Calculated properties

| compound | symmetry | system | observed | method | result |
|---|---|---|---|---|---|
| Sr2VO4 | - | (001) film, about 13 Å thick | - | hybrid DFT (HSE06) | magnetization M 0.14 μB per atom |
| MnOF | Pnma | sheet, 2 layers | - | r2SCAN+rVV10 | magnetization M 1.33 μB per atom |
| SrMg3 | P63/mmc | - | - | DFT (LDA) | ΔE_f -0.05 eV/atom |
| ScInN2 | C2/m | (0 1 0) slab, 4.8 Å film | - | DFT-PBEsol | surface formation energy 2.41 J m-2 |
| Ga2AlN3 | Cm | C substituting for N (C_N) (site 4 of 6), 16.7% C | Ga2AlN3 (alloy, P63mc): band gap 4.09 eV (film, photoluminescence peak) | PBEsol+D3 | calculated max. energy gap near E_F 1.387 eV; calculated E_gap (HOMO-LUMO) 0.000 eV |
| In2Ga2SSe3 | P3m1 | neutral vacancy on the Ga sublattice (V_Ga) (site 2 of 2), 32-atom cell | - | PBE+D3(BJ) | calculated max. energy gap near E_F 0.397 eV; calculated E_gap (HOMO-LUMO) 0.000 eV |
| Bi2Te3-type In2Te3 | R-3m | sheet, 2 layers | - | DFT-PBE | work function φ 5.14 eV |
| Ta6CN2 | P312 | neutral vacancy on the N sublattice (V_N) (site 1 of 2), 27-atom cell | - | revTPSS | DOS within ~0.4 eV of E_F 0.446 states/eV per atom |